compound; symmetry; system; method; remark; result; measured
BiInS2; P2/c, monoclinic; -; BEEF-vdW; doubtful: it includes the strain energy of another functional's geometry; heat of formation -0.40 eV atom⁻¹; -
SnHf2S2Se4; P3m1, trigonal; at a pressure of 3 GPa; GLLB-SC; -; hole eff. mass (directional harmonic avg.) 0.310 m₀; -
In8La2SrBa5; I4/mmm, tetragonal; (100) in-plane biaxial strain of -1%; r2SCAN; -; "c 32.96 Å; mass density 5.768 g/cm^3; average distance from each atom to its closest neighbor 3.507 Å; minimum distance from Ba to its nearest neighbors 3.526 Å; longest center-to-vertex distance in the Ba coordination polyhedron 4.270 Å; out-of-plane strain normal to (100) 0.397 %"; -
NiCo3Ti2Si4; C222, orthorhombic; -; PBEsol; -; heat of formation -0.69 eV atom⁻¹; -
ZnHg2Cd3Te6; P3m1, trigonal; (0001) in-plane biaxial strain of +0.8%; r2SCAN; -; "strain energy 0.883 meV atom⁻¹; avg. in-plane stress (+ = tension) 0.592 GPa"; -
ReSSe; R3m; -; optB88-vdW; -; average volume per atom 19.4 Å3/atom; -
CuSrSeF; P4/nmm, tetragonal; (001) in-plane biaxial strain of -0.75%; r2SCAN; -; "unit cell dimension a 4.024 Å; c 8.925 Å; mass density 5.726 g/cm^3; average distance from each atom to its closest neighbor 2.492 Å; minimum distance from Cu to its nearest neighbors 2.511 Å; longest center-to-vertex distance in the Cu coordination polyhedron 2.511 Å"; unstrained CuSrSeF (P4/nmm): a = 4.063, c = 8.842 Å (diffraction)
AlWO4; Pmmm, orthorhombic; -; r2SCAN; -; "unit cell dimension a 2.893 Å; cell length b 6.469 Å; c 6.565 Å; mass density 7.429 g/cm^3; average distance from each atom to its closest neighbor 1.921 Å"; AlWO4 (C2/m): density 7.69 g/cm³ (single crystal)
Pb4Cd2O4BrCl3; P1; -; r²SCAN+rVV10; -; average volume per atom 21.8 Å3/atom; -
NbC (columbium carbide); P-6m2, hexagonal; uniaxially strained by +0.8% along [0001]; HSE12; -; theoretical E_gap 0.00 eV; unstrained NbC (Fm-3m): band gap 0 eV (a metal, no gap)
SnBaS3; Pm-3m, cubic; at a pressure of 12 GPa; SevenNet-0 (machine-learned potential); -; "longitudinal sound speed in the polycrystalline material 5.834 km s⁻¹; polycrystalline transverse sound velocity 2.962 km s⁻¹; θ_D from the mean sound velocity 349.2 K"; -
SiPtGe; Pnma; -; PET-OMat-S (machine-learned potential); doubtful: it relaxed to a cell whose proportions differ from the given one's by over 8%; average volume per atom 18.3 Å3/atom; -
Mo3Ni2O8; P63mc, hexagonal; (0001) in-plane biaxial strain of +2%; PBEsol; doubtful: this method may have relaxed the cell to another structure than the given one; average volume per atom 11.2 Å3/atom; -
Co2PtCuO4; P2/c, monoclinic; -; r2SCAN; -; "unit cell dimension a 6.073 Å; cell length b 5.634 Å; c 4.880 Å; mass density 9.090 g/cm^3; average distance from each atom to its closest neighbor 1.906 Å; cell angle beta (conventional cell) 105.5 degrees"; -
Cd2PbSe2Te; P3m1, trigonal; -; PBEsol; -; heat of formation -0.42 eV atom⁻¹; -
RbMnCl3; P4/mbm; spins up-up-down; r2SCAN; -; "maximum site-projected spin moment 4.524 Bohr magnetons; energy relative to the solution from a ferromagnetic initial guess -21.53 meV per Mn atom"; RbMnCl3 (phase not stated): ordered moment 4.2 μB (for Mn, 4.2 K, from (102) magnetic line, neutron diffraction)